{"formula": "Al3N4Sc", "sg": "#6", "xc": "PET-MAD-S 1.6+D3(BJ) (machine-learned potential)", "atomic volume [Å³ per atom]": 11}
{"formula": "Sc2InAlN4", "sg": "P2/m", "case": "+0.75% uniaxial strain along [001]", "xc": "PBE", "atomic volume [Å³ per atom]": 11}
{"formula": "Cu3Rh", "sg": "#65", "case": "-0.75% biaxial strain in the (001) plane", "xc": "PBEsol", "atomic volume [Å³ per atom]": 12}
{"formula": "Ba2CsI2P", "sg": "#187", "xc": "LDA", "atomic volume [Å³ per atom]": 41}
{"formula": "IrNi3Si4", "sg": "#6", "xc": "PET-OMat-S (machine-learned potential)", "atomic volume [Å³ per atom]": 13}
{"formula": "WMoN2", "sg": "C2/m", "case": "-1% uniaxial strain along [010]", "xc": "MACE-MPA-0 (machine-learned potential)", "atomic volume [Å³ per atom]": 10}
{"formula": "B2Co2La", "sg": "#139", "xc": "PBE", "atomic volume [Å³ per atom]": 13}
{"formula": "Ba2YCu3O8", "sg": "P4/mmm", "case": "-0.75% biaxial strain in the (100) plane", "xc": "r2SCAN", "atomic volume [Å³ per atom]": 12}
{"formula": "S5Se2Sn4Te", "sg": "#8", "case": "+1.5% biaxial strain in the (001) plane", "xc": "LDA", "atomic volume [Å³ per atom]": 25}
{"formula": "Ni2O5Sr3", "sg": "#71", "case": "+1.2% biaxial strain in the (100) plane", "xc": "vdW-DF2", "atomic volume [Å³ per atom]": 15}
{"formula": "F4NaNiTl", "sg": "#107", "xc": "SevenNet-0 (machine-learned potential)", "atomic volume [Å³ per atom]": 16}
{"formula": "Ge3Si7Sn4", "sg": "#160", "xc": "PBEsol", "atomic volume [Å³ per atom]": 24}
{"formula": "CaCd2Mg2O6Zn", "sg": "#8", "xc": "PBEsol", "atomic volume [Å³ per atom]": 14}
{"formula": "Ca2F6Sr", "sg": "#164", "xc": "SevenNet-l3i5 (machine-learned potential)", "atomic volume [Å³ per atom]": 15}
{"formula": "CdCl6Cs2Sn", "sg": "#123", "xc": "PBE", "atomic volume [Å³ per atom]": 33}
{"formula": "HfS8TaZr2", "sg": "#10", "xc": "optB88-vdW", "atomic volume [Å³ per atom]": 22}
{"formula": "TaVO5", "sg": "I4mm", "case": "at 6 GPa", "xc": "rev-vdW-DF2", "atomic volume [Å³ per atom]": 16, "observed": "TaVO5 (Pnma) at ambient pressure: volume = 16.19 Å³/atom (diffraction)"}
{"formula": "LaPb2", "sg": "#191", "xc": "PW91", "atomic volume [Å³ per atom]": 32}
{"formula": "N2OSi2", "sg": "#36", "xc": "PBEsol", "atomic volume [Å³ per atom]": 12, "observed": "volume = 11.70 Å³/atom (diffraction)"}
{"formula": "MnSeTe", "sg": "P21/c", "case": "-2.4% uniaxial strain along [001]", "xc": "PBEsol", "atomic volume [Å³ per atom]": 19}
{"formula": "Hf3Ni2Si3", "sg": "#63", "case": "-0.8% biaxial strain in the (010) plane", "xc": "SevenNet-0 (machine-learned potential)", "atomic volume [Å³ per atom]": 15, "observed": "unstrained Hf3Ni2Si3 (Cmcm): volume = 15.35 Å³/atom (diffraction)"}
{"formula": "BaSrZr2O6", "sg": "P4/mmm", "xc": "PET-OMat-S (machine-learned potential)", "atomic volume [Å³ per atom]": 15}
{"formula": "Mo3Te8W", "sg": "#25", "case": "+1% biaxial strain in the (010) plane", "xc": "rVV10", "atomic volume [Å³ per atom]": 27}
{"formula": "Sc2InGaO6", "sg": "P-3m1", "case": "+1.6% biaxial strain in the (0001) plane", "xc": "MACE-MPA-0+D3(BJ) (machine-learned potential)", "atomic volume [Å³ per atom]": 13}
{"formula": "cubic Na2S", "xc": "PBE", "atomic volume [Å³ per atom]": 24, "observed": "volume = 23.39 Å³/atom (diffraction)"}
{"formula": "SiGe", "sg": "P3m1", "case": "at 4 GPa", "xc": "GFN1-xTB (tight binding)", "atomic volume [Å³ per atom]": 22}
{"formula": "CuOSY", "sg": "#187", "xc": "PBEsol", "atomic volume [Å³ per atom]": 21}
{"formula": "AgNi2Sn", "sg": "#225", "case": "+1.6% biaxial strain in the (111) plane", "xc": "PET-OMat-S (machine-learned potential)", "atomic volume [Å³ per atom]": 15}
{"formula": "GaN2Sc", "sg": "#123", "xc": "SevenNet-l3i5 (machine-learned potential)", "atomic volume [Å³ per atom]": 11}
{"formula": "PtSi2Ti", "sg": "#11", "case": "+0.75% biaxial strain in the (001) plane", "xc": "PET-MAD-S 1.6 (machine-learned potential)", "remark": "doubtful: it relaxed to a cell whose proportions differ from the given one's by over 8%", "atomic volume [Å³ per atom]": 16}
{"formula": "Cu2O", "sg": "#224", "xc": "optB88-vdW+U", "atomic volume [Å³ per atom]": 13, "observed": "volume = 12.96 Å³/atom (diffraction)"}
{"formula": "CoNiSi4", "sg": "#129", "xc": "MACE-MPA-0 (machine-learned potential)", "atomic volume [Å³ per atom]": 13}